{"formula": "Al2CdO4", "sg": "Cmcm", "xc": "PBEsol", "volume [Å3/atom]": 9.5}
{"formula": "YTaO4", "sg": "P-4m2", "lab value": "YTaO4 (P2/c): band gap = 5.1 eV (powder, absorption edge and luminescence excitation)", "xc": "PBE+U", "calculated energy gap [eV]": 2.32}
{"formula": "ZrVSiGe", "sg": "Pmm2", "case": "-1.2% biaxial strain in the (001) plane", "xc": "PBEsol", "volume [Å3/atom]": 15.9}
{"formula": "CaF2-type CoSi2", "case": "-3% uniaxial deformation along [110]", "lab value": "unstrained CoSi2 (Fm-3m): volume = 12.87 Å³/atom (diffraction)", "xc": "LDA", "volume [Å3/atom]": 12.1}
{"formula": "Co2Fe", "sg": "C2/m", "case": "under biaxial strain of +3% in the (001) plane", "xc": "PW91", "calculated energy gap [eV]": 0.00}
{"formula": "ordered Ga0.5In0.5N", "sg": "P3m1", "lab value": "Ga0.5In0.5N (alloy, wurtzite, P63mc): band gap = 1.75 eV (film, 295 K, optical absorption)", "xc": "HSE06@PBE", "calculated energy gap [eV]": 1.23}
{"formula": "Ge2Si3Sn", "sg": "P3m1", "case": "under biaxial strain of +1.2% in the (0001) plane", "xc": "GFN1-xTB (tight binding)", "remark": "without LO-TO splitting", "highest optical phonon frequency at Γ [cm^-1]": 397}
{"formula": "CrMoN2", "sg": "P-3m1", "case": "on the lattice of NbMoN2", "xc": "PBEsol", "calculated energy gap [eV]": 0.00}
{"formula": "Sc2Nb2AuCu", "sg": "Cm", "case": "-1.5% biaxial strain in the (001) plane", "xc": "PBEsol", "calculated energy gap [eV]": 0.00}
{"formula": "VSi5C5Sn", "sg": "Cm", "xc": "PBE", "remark": "doubtful: it includes the strain energy of another functional's geometry", "E_f [eV atom⁻¹]": 0.24}
{"formula": "GeO8Si2Ti", "sg": "P3m1", "xc": "LDA", "electron band mass [mₑ]": 3.59}
{"formula": "Al3AsIn3P3Sb2", "sg": "Amm2", "xc": "PET-MAD-S 1.6 (machine-learned potential)", "polycrystalline longitudinal sound velocity [km s⁻¹]": 4.764, "transverse sound velocity vt of the polycrystalline aggregate [km s⁻¹]": 2.659, "Debye characteristic temperature from elastic data [K]": 297.8}
{"formula": "chalcopyrite As2SnZn", "case": "P = 6 GPa", "lab value": "As2SnZn (I-42d) at ambient pressure: volume = 25.04 Å³/atom (diffraction)", "xc": "revPBE", "volume [Å3/atom]": 25.1}
{"formula": "HfTiZr2O8", "sg": "I-42m", "case": "+1.5% uniaxial strain along [001]", "xc": "r²SCAN", "calculated energy gap [eV]": 3.86}
{"formula": "cubic Br3CsPb", "sg": "Pm-3m", "case": "-1.6% uniaxial deformation along [111]", "xc": "MACE-MPA-0 (machine-learned potential)", "energy relative to the unstrained structure [meV/atom]": 0.430, "longitudinal stress in uniaxial tension (+) or compression (−) [GPa]": -0.198}
{"formula": "HfZrCu2Si4", "sg": "P4mm", "case": "+2% biaxial strain in the (001) plane", "xc": "PBE", "calculated energy gap [eV]": 0.00}